DFT results

DFT (LDA) predicts that AlIn3AsSb3 (R3m) has a formation energy per atom of -0.1 eV per atom.
DFT-PBE gives PtFe<sub>5</sub> (Cmmm) a formation energy per atom of -0.1 eV per atom.
vdW-DF-C09 gives Pb<sub>2</sub>TiSnO<sub>6</sub> (P4mm) a formation energy per atom of -2.1 eV per atom.
DFT-PBEsol gives TiTaNbC<sub>3</sub> (Pm) a formation energy per atom of -0.8 eV per atom.
DFT-PBE gives Y<sub>3</sub>Fe<sub>3</sub>Co<sub>10</sub>C<sub>2</sub> (P6/mmm) a formation energy per atom of -0.1 eV per atom.
DFT-PBE predicts that MnFeNi<sub>6</sub> (Cmmm) (remark: doubtful: it includes the strain energy of another functional's geometry) has a formation energy per atom of -0.1 eV per atom.
DFT-PBEsol gives Li3Co2NiO6 (C2/m) a formation energy per atom of -1.5 eV per atom.
DFT-r2SCAN predicts that HfPd<sub>3</sub> (R-3m) has a formation energy per atom of -0.9 eV per atom. As measured, HfPd3 (P63/mmc) has a formation enthalpy of -354 kJ/mol.
PET-OMat-S (machine-learned potential) gives SnSb2Se2Te2 (R3m) (remark: doubtful: it includes the strain energy of another functional's geometry) a formation energy per atom of -0.2 eV per atom.
DFT (LDA) predicts that In<sub>2</sub>CO (P-6m2) has a formation energy per atom of -0.2 eV per atom.
optB86b-vdW gives ZrTi<sub>2</sub>N<sub>3</sub> (P-3m1) (P-3m1 site ordering, fraction of unlike pairs = 17%) (remark: doubtful: it includes the strain energy of another functional's geometry) a formation energy per atom of -1.9 eV per atom.
PET-OMat-S (machine-learned potential) predicts that GeSb2S2Te2 (Imm2) has a formation energy per atom of -0.1 eV per atom.
DFT-PBE predicts that LaScO3 (P2/m) has a formation energy per atom of -3.4 eV per atom.
LAK predicts that RuWCN (P6<sub>3</sub>mc) (remark: doubtful: it includes the strain energy of another functional's geometry) has a formation energy per atom of 0.3 eV per atom.
DFT-PBEsol gives VSiC<sub>2</sub> (P6<sub>3</sub>mc) a formation energy per atom of 0.1 eV per atom.
DFT-r2SCAN gives a sheet of NbMoSe2Te2 (remark: doubtful: it includes the strain energy of another functional's geometry) a formation energy per atom of -0.6 eV per atom.
DFT (LDA) predicts that SnMoTe4 (P2/m) (remark: doubtful: it includes the strain energy of another functional's geometry) has a formation energy per atom of -0.1 eV per atom.
PET-OMat-S (machine-learned potential) predicts that Na<sub>2</sub>Zn<sub>3</sub>GeAs<sub>4</sub> (C222) has a formation energy per atom of -0.2 eV per atom.
DFT (LDA) gives CaPbHf<sub>2</sub>O<sub>6</sub> (Amm2) (remark: doubtful: it includes the strain energy of another functional's geometry) a formation energy per atom of -3.4 eV per atom.
DFT-r2SCAN predicts that KGaSe2 (I-42d) (remark: doubtful: it includes the strain energy of another functional's geometry) has a formation energy per atom of -1.1 eV per atom.
PBEsol+D3(BJ) predicts that Ga8Te2Se3S3 (Cm) (remark: doubtful: it includes the strain energy of another functional's geometry) has a formation energy per atom of -0.5 eV per atom.
r²SCAN+rVV10 predicts that Na<sub>2</sub>YAgBr<sub>6</sub> (Fm-3m) (remark: doubtful: it includes the strain energy of another functional's geometry) has a formation energy per atom of -1.7 eV per atom.
DFT-PBEsol predicts that a free-standing 2D crystal of Cr<sub>2</sub>Te<sub>2</sub>P (remark: not the ground state) has a formation energy per atom of -0.2 eV per atom.
SevenNet-0 (machine-learned potential) predicts that Hf<sub>2</sub>Si<sub>2</sub>PI (P4mm) (remark: doubtful: it relaxed to a cell whose proportions differ from the given one's by over 8%) has a formation energy per atom of -0.7 eV per atom.